Calculated properties

Ti₅In (space group Cmmm, #65), (100)-oriented surface, 8.2-Å-thick slab by DFT (PBEsol) => calculated band gap 0.00 eV
CrPt5 (space group P4/mmm), (110) surface, 5.7 Å film by DFT (PBEsol) (remark: doubtful) => surface energy 2.35 J/m²
Ni₄Zn₃Ge (space group I4/mmm, #139), (100)-oriented surface, 7.7-Å-thick slab by HSE06 hybrid DFT (remark: doubtful: it includes the strain energy of another functional's geometry) => surface energy 1.42 J/m²
Ta₂Ru₅Co (space group P4/mmm, #123), neutral Co vacancy defect (Vac_{Co}), 32-atom supercell, referenced to the pure elements by MACE-MPA-0 (machine-learned potential) => formation energy 2.10 eV
AuAgSn2 (space group P21/m), (001) surface, 14.1 Å film by DFT (PBEsol) (remark: doubtful) => density of states within about 0.2 eV of the Fermi level 0.359 states/eV per atom
Hf₄C₃N (space group P4/mmm, #123), (110)-oriented surface, 11.4-Å-thick slab by DFT (PBEsol) => work function 3.51 eV
Ta₃Au (space group P4/mmm, #123), (110)-oriented surface, 7.1-Å-thick slab by DFT (PBEsol) => calculated band gap 0.00 eV [experiment: bulk Ta3Au (A15, Pm-3n): band gap = 0 eV (a metal, no gap)]
Ti2IrSi2 (space group P4/mbm), (100) surface, 12.2 Å film by r2SCAN meta-GGA => calculated band gap 0.00 eV
La₂Zn₃Al₆ (space group P6̄2m, #189), (101̄0)-oriented surface, 13.4-Å-thick slab by mBEEF => work function 3.76 eV
wurtzite AlAs (space group P63mc), neutral As vacancy, 48-atom cell, As-rich by TPSS (remark: doubtful: it includes the strain energy of another functional's geometry) => formation energy 4.14 eV
TaSn₃S₈ (space group P3̄m1, #164) by r2SCAN meta-GGA => density of states within about 0.4 eV of the Fermi level 0.175 states/eV per atom
Sc₄ZrRu₅ (space group P4/mmm, #123), (110)-oriented surface, 9.0-Å-thick slab by v2-sregTM => work function 4.16 eV
CsSrCl3 (space group P4/mbm), Se substituting for Cl (2-fold site), 1 in 18 by HSE06 hybrid DFT => lattice constant a 7.907 Å, lattice constant c 5.836 Å, mean distance from the doped site to its 2 nearest neighbours 3.049 Å, change in volume per atom 1.154 %
Ti₄AuZn (space group P4/mmm, #123), (110)-oriented surface, 8.5-Å-thick slab by r2SCAN+SOC => work function 4.26 eV
Ni₂CuSb, slab model of the (110) surface, thickness ~10 Å, Au replacing the outermost Cu atoms by HSE06 hybrid DFT => work function 4.84 eV
TaS₂ (space group R3̄m, #166), O at the S position (O_{S}), with 5.56% oxygen by HSE06+D3(BJ) (remark: doubtful: a reported test of magnetic order or of stability may not show what is said of it) => density of states within about 0.4 eV of the Fermi level 0.261 states/eV per atom
CaV2O4 (space group Cmcm) by WC => density of states within about 0.4 eV of the Fermi level 0.569 states/eV per atom, spin polarisation near the Fermi level 83.22 %, largest spin moment on one atom 1.750 μB [experiment: CaV2O4 (monoclinic distorted CaFe2O4-type, P21/c): ordered moment = 0.97 μB (single crystal, for V, 6 K, single-crystal neutron diffraction)]
Na₆OTe₂ (space group P3̄m1, #164) by r2SCAN+D4 => volume 23.0 Å³ per atom
Sn₃Te₄ (space group R3̄m, #166), neutral Te interstitial (Teᵢ), supercell of 28 atoms, under tin-rich conditions by MACE-MPA-0 (machine-learned potential) (remark: doubtful: it includes the strain energy of another functional's geometry) => formation energy 0.82 eV
NiCuTe (space group P4/nmm), (001) surface, 5.8 Å film by DFT (PBEsol) (remark: doubtful: the k-mesh, or the interpolation on it, may be too coarse) => density of states within about 0.2 eV of the Fermi level 0.923 states/eV per atom
YMg₇C₈N₁₆ (space group C2/m, #12), intermediate pair configuration by OFR2 => calculated widest gap near the Fermi level 1.689 eV, calculated gap between filled and empty levels 1.673 eV
KTl₂Br₃ (space group Immm, #71) by DFT (PBEsol) => transverse speed of sound in a polycrystal 1.181 km/s, elastic Debye temperature 120.1 K
alpha-AgVO3 (space group C2/c), (001) surface, 5.3 Å film by DFT (PBEsol) => electron affinity 5.23 eV
La₃Au₂Si₄ (space group C2/m, #12), (110)-oriented surface, 7.9-Å-thick slab by HSE12 => work function 3.15 eV